DFT results

With HSE06@PBE, we obtain for brownmillerite-type Sr2In2O5 a computed bandgap of 2.3 eV.

Calculations on rhombohedral ordered In1.5Ga0.5O3 (space group R3) (ε_biax = +2.4% in the (11-20) plane) with GGA-PBEsol yield a conduction-band effective mass of 0.15 mₑ.

Calculations on orthorhombic H2 O4 Se1 (space group P212121) ([010] axis strained uniaxially by +0.5%) with MACE-MPA-0+D3(BJ) (machine-learned potential) yield an E_strain of 0.036 meV per atom and a σ_uniaxial (tensile > 0) of 0.191 GPa.

Calculations on YSc2In2N5 (space group R3m) with rSCAN yield a computed bandgap of 1.2 eV.

With DFT-LDA, we obtain for tetragonal Ba2ZrTiO6 (barium zirconium titanium oxide) (space group P4mm) a computed bandgap of 1.7 eV. Experiment gives Ba2ZrTiO6 (alloy, Pm-3m) a band gap of 3.3 eV (diffuse reflectance).

Calculations on hexagonal Y2NiMnO6 (yttrium nickel manganese oxide) (space group P-6m2) with GGA-PBE yield a volume of 12 Å3/atom.

Calculations on rhombohedral GaS (gallium sulfide) (space group R-3m) with GGA-PBE (remark: doubtful: it includes the strain energy of another functional's geometry) yield an energy difference ΔE with respect to the P63/mmc phase of 0.63 meV per atom.

Calculations on δ-NbN (pressure: 9 GPa) with GGA-PBE yield a volume of 10 Å3/atom. In the lab, NbN (Fm-3m) at ambient pressure shows a volume of 10.47 Å³/atom (diffraction).

Calculations on monoclinic Hf1 O4 Si1 (space group P21/m) (in the unit cell of HfTiO4) with r2SCAN meta-GGA yield a hole effective mass mh* harmonically averaged over directions of 2.056 mₑ.

Calculations on SrIrCd4 (space group Pmma) with PET-MAD-S 1.6 (machine-learned potential) yield a volume of 24 Å3/atom.

With DFT-LDA, we obtain for KAu5 (space group P6/mmm) a D(EF) of 0.233 states/eV per atom.

Calculations on trigonal K3NaCr2O8 with r2SCAN meta-GGA yield a computed bandgap of 3.1 eV.